Computed values

formula, symmetry, case, theory, remark, result, experiment
NaLi2Tl2Br5, Cm, -, PBEsol, -, mean electronic relative permittivity 4.077; long-wavelength refractive index (mean over directions) 2.019, -
Ti2Rh2BiAs, P-4m2, -, r2SCAN+D3(BJ), doubtful, mean electronic relative permittivity 18.64; long-wavelength refractive index (mean over directions) 4.318, -
CaRhO6Br, P312, lattice parameters set to CaRhO6I values, r2SCAN, doubtful, mean electronic relative permittivity 10.43; long-wavelength refractive index (mean over directions) 3.230, -
Mg2C, Fm-3m, "+2.25% biaxial strain in (110), no Poisson relaxation", AK13, -, mean electronic relative permittivity 8.279; long-wavelength refractive index (mean over directions) 2.877, -
CsK4F5, C2/m, -, r2SCAN+D3(BJ), -, mean electronic relative permittivity 2.030; long-wavelength refractive index (mean over directions) 1.425, -
ZrPd2O6, P-31m, "+1% [1-100] uniaxial strain, lateral dimensions fixed", PBEsol, doubtful, mean electronic relative permittivity 10.26; long-wavelength refractive index (mean over directions) 3.203, -
Rb2TeS2, Cmc21, -, PBEsol, doubtful, mean electronic relative permittivity 6.779; long-wavelength refractive index (mean over directions) 2.604, -
Pb3ZnS3Te, Pm, -, PBEsol, doubtful, mean electronic relative permittivity 9.343; long-wavelength refractive index (mean over directions) 3.057, -
scheelite LuNbO4, I4_1/a, "+1% biaxial strain in (001), no Poisson relaxation", r2SCAN+D3(BJ)-ATM, -, mean electronic relative permittivity 4.548; long-wavelength refractive index (mean over directions) 2.133; birefringence (extraordinary less ordinary index) -0.085, -
Mg4ZnCdO6, C2/m, -, r2SCAN, -, mean electronic relative permittivity 3.648; long-wavelength refractive index (mean over directions) 1.910, -
Mg2SbAsO6, Cmcm, -, r2SCAN, -, mean electronic relative permittivity 3.314; long-wavelength refractive index (mean over directions) 1.821, -
MgAsSe2Br, C2/m, -, PBEsol, doubtful, mean electronic relative permittivity 9.151; mean lattice thermal conductivity at 300 K 1.626 W/(m K); mean lattice thermal conductivity at 300 K with a single isotope of each element 1.639 W/(m K); long-wavelength refractive index (mean over directions) 3.025, -
MgCdSi2P4, I-4, -, HLE16, -, mean electronic relative permittivity 7.509; long-wavelength refractive index (mean over directions) 2.740, -
La4Ga4O4Se3S5, Pm, -, r2SCAN, -, mean electronic relative permittivity 6.595; long-wavelength refractive index (mean over directions) 2.568, -
Cd2GeSe4, I-42m, biaxially strained by +0.8% in the (001) plane, r2SCAN+D3(BJ)-ATM, -, mean electronic relative permittivity 6.117; long-wavelength refractive index (mean over directions) 2.473, -
Ruddlesden–Popper Sr3Ti2O7, -, biaxially strained by -1.6% in the (001) plane, AK13, -, mean electronic relative permittivity 4.883; long-wavelength refractive index (mean over directions) 2.210; birefringence (extraordinary less ordinary index) -0.069, "unstrained Sr3Ti2O7 (I4/mmm): electronic permittivity 4.7 (powder, infrared reflectivity fit)"
Sn3Pb5O12, P1, -, PBEsol, doubtful, mean electronic relative permittivity 7.410; long-wavelength refractive index (mean over directions) 2.722, -
BaBi2B2O7, R32, -, r2SCAN+D3(BJ)-ATM, -, mean electronic relative permittivity 4.059; long-wavelength refractive index (mean over directions) 2.015; birefringence (extraordinary less ordinary index) -0.260, -
Sr4TiSnO8, C2/m, -, r2SCAN+D3(BJ)-ATM, -, mean electronic relative permittivity 4.003; long-wavelength refractive index (mean over directions) 2.001, -
LiLa2AuO2Te2, P-4m2, -0.75% biaxial strain in the (001) plane, PBEsol, doubtful, mean electronic relative permittivity 8.809; long-wavelength refractive index (mean over directions) 2.968, -
Y6WO12, R-3, -, r2SCAN, -, mean electronic relative permittivity 4.208; long-wavelength refractive index (mean over directions) 2.051; birefringence (extraordinary less ordinary index) -0.052, -
ZrSi3C4, P-4m2, -, PBEsol, doubtful, mean electronic relative permittivity 10.71; long-wavelength refractive index (mean over directions) 3.272, -
MgBe2S3, Cc, -, PBEsol, -, mean electronic relative permittivity 5.016; long-wavelength refractive index (mean over directions) 2.240, -
InGaAl2P4, I-4, -, r2SCAN, -, mean electronic relative permittivity 8.355; long-wavelength refractive index (mean over directions) 2.891, -